Q: What does r2SCAN give for K3V3O8 (P-3m1)?
A: The mass density is 3.27 g/cm³, the formation energy ΔE_cp relative to the most competing phases is -16 meV atom⁻¹ and the cohesion energy is 5.35 eV atom⁻¹.

Task: estimate the r2SCAN result for the monoclinic CaCu4P2(100) surface (P2_1/c).
Answer: surface energy 1.03 J/m2

Q: What does r2SCAN give for tetragonal Nb4Fe4Si7 (I4/mmm)?
A: The maximum local magnetic moment is 1.62 μB, the μ_0M_s is 0.00 T, the abs((N_↑ − N_↓)/(N_↑ + N_↓)) at E_F is 0.00 % and the E(lowest non-FM order) − E(FM) is -23 meV per magnetic atom.

Q: What does r2SCAN give for hexagonal LaY3Se4 (P6_3/mmc)?
A: The electrical resistivity at 300 K is 69.8 uOhm cm.

Task: estimate the r²SCAN+U result for the (021) surface of Li2NiO3 (C2/m) (no spin).
Answer: surface energy 1.44 J/m2

Task: estimate the r2SCAN result for HfVSi (I4/mmm) (remark: the magnetic order is undecided).
Answer: maximum local magnetic moment 0.64 μB, μ_0M_s 0.00 T, abs((N_↑ − N_↓)/(N_↑ + N_↓)) at E_F 0.00 % and E(lowest non-FM order) − E(FM) -3 meV per magnetic atom

Task: estimate the r²SCAN's bands fitted to HSE06's (with spin-orbit coupling) result for rhombohedral InGeTe3 (R-3) (temperature: 600, bands: hse06, carriers: holes, doping: 19).
Answer: bandgap of the input band structure (HSE06 with SOC) 0.95 eV

Q: What does r²SCAN+U give for orthorhombic BaCu2O3 (Cmmm)?
A: The calculated band gap E_g is 1.47 eV.

Task: estimate the r²SCAN+U, with HSE06's ε∞ result for CrZrSbO6 (P42nm).
Answer: total (electronic + ionic) dielectric constant 15.1

Task: estimate the r2SCAN result for monoclinic Ba2EuNbO6 (C2/m).
Answer: mean free path above which phonons carry half of the heat at room temperature (Boltzmann transport, r²SCAN) 2.1 nm and four-phonon (4ph) share of scattering among the phonons responsible for heat transport at room temperature from the Peierls–Boltzmann equation in r2SCAN 20.5 %

Q: What does r²SCAN+rVV10 give for monoclinic Al4TiO8 (C2/m)?
A: The heat of formation is -3.34 eV atom⁻¹.

Q: What does HSE06 give for ilmenite-type AgSbO3?
A: The calculated band gap E_g is 1.82 eV.
In experiments on it, the band gap is 2.5 eV (ilmenite, ceramic, 300 K, spectroscopic ellipsometry).

Task: estimate the r2SCAN result for the hexagonal ordered Hf0.5Zr0.5(11-20) surface (P-6m2).
Answer: work function Φ 4.26 eV

Task: estimate the r2SCAN result for Ba2MnReO6 (Fm-3m).
Answer: maximum local magnetic moment 4.11 μB, μ_0M_s 0.34 T, abs((N_↑ − N_↓)/(N_↑ + N_↓)) at E_F 100 % and E(lowest non-FM order) − E(FM) 88 meV per magnetic atom
Experimentally, it has a saturation moment per atom of 0.391 μB.

Task: estimate the r2SCAN result for Cu2In2Se3S (C2).
Answer: cell volume per atom 23.6 A^3/atom

Task: estimate the r2SCAN result for Mo2AlC MAX phase.
Answer: net magnetic moment μ 0.00 Bohr magnetons per atom